Compound; Space group; System; Method; Remark; Result; measured
ZrRuZnIn; F-43m; -; DFT (PBEsol); -; "average DOS within approximately ±0.2 eV of the Fermi level 0.831 states/eV per atom; average electron speed at the Fermi level 3.156 10⁵ m/s; Voigt–Reuss–Hill shear modulus 31.15 GPa; VRH-averaged elastic modulus E 87.36 GPa; elastic stiffness coefficient c11 163.4 GPa; elastic stiffness coefficient c12 141.5 GPa"; -
orthorhombic sulfur; Cmcm, no. 63; -; MVS; -; calculated Eg^dir 1.716 eV; -
trigonal ordered In0.5Al0.5N; P3m1, no. 156; under uniaxial strain of +0.8% in the [1-100] direction; LAK; -; calculated Eg^dir 1.686 eV; In0.5Al0.5N (alloy, wurtzite, P63mc): optical gap 2.56 eV (film, sputtered on sapphire, degenerate n-type 10^20-10^21 cm-3, Burstein-Moss shifted)
monoclinic BaSr5S2Se4; C2/m, no. 12; -; DFT (PBEsol); -; "longitudinal sound speed in the polycrystalline material 4.369 km s⁻¹; aggregate shear-wave velocity VS 2.553 km s⁻¹; Debye temperature (elastic) 272.7 K"; -
trigonal Ga4AlBSb6; P3m1, no. 156; -; HSE06 hybrid DFT; doubtful; calculated band-gap energy 0.19 eV; -
orthorhombic Cs3NbO4; Imm2, no. 44; -; r2SCAN meta-GGA; without LO-TO splitting; highest phonon wavenumber at q = 0 (without LO–TO splitting) 827 1/cm; -
LiInO2; R-3m; -; DFT (PBEsol); -; static dielectric constant ε0 27.5; -
CdZn2Se2S; Cc; -; Stillinger-Weber (force field); -; K0 69 GPa; -
BaLaZr2O6; P4/mmm; on the lattice of BaLaTi2O6; HSE06 hybrid DFT; -; calculated band-gap energy 0.00 eV; -
rhombohedral SrNiSi2; R-3m, no. 166; -; MACE-MPA-0 (machine-learned potential); -; K0 83 GPa; -
rhombohedral Mg3ZnS3Te; R3m, no. 160; -; DFT (PBEsol); -; volume 24.0 Å^3/atom; -
beta-gallium oxide; -; (001) biaxial strain, ε = +1%; DFT-LDA; -; volume 10.5 Å^3/atom; unstrained Ga2O3 (C2/m): volume 10.44 Å³/atom (273 K, diffraction)
orthorhombic ordered Hf0.5Zr0.5O2; Cmmm, no. 65; pressure: 6 GPa; HSE06+BSE; -; "electron–hole binding energy of the lowest direct excitonic state 0.431 eV; refractive index at 589 nm including excitonic effects 2.209"; -
Li4MgN2; R-3m; -; DFT (PBEsol); -; volume 10.7 Å^3/atom; -
Cu7Si; Fm-3m; -; r2SCAN meta-GGA; -; frequency of the lowest Γ-point optical mode (negative values denote imaginary frequencies) 88.45 1/cm; -
TiP-type zirconium monoarsenide; -; applied [11-20]–[0001] shear of +1.8%; r2SCAN meta-GGA; -; calculated band-gap energy 0.00 eV; unstrained ZrAs (P63/mmc): band gap 0 eV (metallic, no gap)
GaAsSSe3; P1; -; HSE06 hybrid DFT; -; volume 27.6 Å^3/atom; -
orthorhombic ordered Zr0.25Ti0.75; Cmcm, no. 63; -; HSE12s; -; calculated band-gap energy 0.00 eV; Zr0.25Ti0.75 (alloy, α (hcp), P63/mmc): band gap 0 eV (a metal, no gap)
MgCdSTe; P3m1; +0.5% uniaxial strain along [0001]; optPBE-vdW; without LO-TO splitting; highest phonon wavenumber at q = 0 (without LO–TO splitting) 334 1/cm; -
cubic HfAuCuIn; F-43m, no. 216; -; PET-OMAD-S (machine-learned potential); without LO-TO splitting; highest phonon wavenumber at q = 0 (without LO–TO splitting) 143 1/cm; -
rhombohedral Sc2SnS; R-3m, no. 166; -; r2SCAN meta-GGA; -; "average DOS within approximately ±0.2 eV of the Fermi level 0.645 states/eV per atom; average electron speed at the Fermi level 3.707 10⁵ m/s"; -
hexagonal V3Ag4; P6/mmm, no. 191; -; PET-MAD-S 1.6 (machine-learned potential); -; "Voigt–Reuss–Hill shear modulus 22.53 GPa; VRH-averaged elastic modulus E 63.32 GPa; elastic stiffness coefficient c11 171.1 GPa; elastic stiffness coefficient c12 117.0 GPa; elastic stiffness coefficient c13 48.68 GPa; elastic stiffness coefficient c33 234.4 GPa"; -
gray tin (tin); -; applied [110]–[001] shear of +6.75%; r2SCAN meta-GGA; -; "average DOS within approximately ±0.2 eV of the Fermi level 0.058 states/eV per atom; energy difference ΔE with respect to the unstrained lattice 15.31 meV per atom; tangential stress 2.052 GPa"; -
hexagonal WMoTaC3; P-6, no. 174; -; r2SCAN meta-GGA; without LO-TO splitting; highest phonon wavenumber at q = 0 (without LO–TO splitting) 658 1/cm; -